Calculated properties

rhombohedral Al3In2N8Sc3 [#160] was studied in rMS-RPBEl (remark: doubtful: it includes the strain energy of another functional's geometry), where its enthalpy of formation equals -0.9 eV per atom.
cubic CaSe4Sn3 [#221] was studied in PET-MAD-S 1.6 (machine-learned potential), where its elastic-constant Debye temperature TD equals 245.6 K.
Substitutional bismuth on the sulfur site (Bi(S)) (site 3 of 3) in monoclinic HfS3 [#11] (1 out of 24) was studied in HSE06+D3(BJ), where its energy of substitution equals 4.7 eV.
cubic B12U [#225] was studied in r²SCAN+rVV10, where its density of states within about 0.4 eV of the Fermi energy equals 0.266 states/eV per atom.
Within rSCAN, a nanosheet of trigonal Bi2Ge2Se5 [#164] (layer number N = 1) (remark: doubtful: it includes the strain energy of another functional's geometry) is found to have an enthalpy of formation of -0.3 eV per atom.
Within rVV10, substitutional iodine on the selenium site (I(Se)) in monoclinic Ge2S3Se [#8] (1 out of 6) (remark: doubtful: the moment doesn't fit the electron count, so bands are partly filled on this k-mesh) is found to have a net spin magnetisation per cell of 0.763 μB and a maximum spin magnetic moment on a single atom of 0.092 μB.
the hexagonal BiKSr (10-10) surface [#194] (5.1 Å thin film) was studied in HSE06 (remark: doubtful), where its work function Φ equals 3.4 eV.
Within ωB97X, orthorhombic O4Pb3 [#55] is found to have a theoretical largest Eg near the Fermi energy of 6.472 eV and a theoretical energy gap between occupied and unoccupied states of 6.472 eV. Experimentally, O4Pb3 (red lead, P42/mbc) has a band gap of 2.25 eV.
monoclinic CdGa4Sb4Te [#8] was studied in r²SCANh, where its theoretical energy gap equals 0.7 eV. Experiment gives CdGa4Sb4Te (alloy, F-43m) a band gap of 0.8 eV (300 K, handbook value).
Within PBEsol, the tetragonal Cu2La3 (101) surface [#139] (3.6 Å thin film) is found to have a surface formation energy of 1.1 J/m^2.
Within PBEsol, monoclinic C9Mo16Nb2 [#5] (intermediate pair configuration) is found to have a density of states within about 0.4 eV of the Fermi energy of 0.596 states/eV per atom and a defect–defect interaction energy (negative if attractive) of -0.025 eV.
Within PBEsol, rhombohedral AuCa4Pd2 [#166] is found to have a B0 of 47 GPa.
Within WC, the tetragonal AsBa4P (101) surface [#123] (13.2 Å thin film) is found to have a density of states within about 0.2 eV of the Fermi energy of 0.806 states/eV per atom.
Within SOGGA, Zn4STe3 [I-42m] (remark: doubtful: the result may owe much to the strain of another method's geometry) is found to have a theoretical minimum direct band gap of 1.117 eV.
Within TM, tetragonal Au4ScZn3 [#123] is found to have a density of states within about 0.4 eV of the Fermi energy of 0.361 states/eV per atom.
Within HSE06, monoclinic Ge3Ni2SiY4 [#8] (remark: doubtful: it includes the strain energy of another functional's geometry) is found to have a mixing energy relative to Y2NiSi2 and Y2NiGe2 in the C2/m structure of 5.928 meV per atom.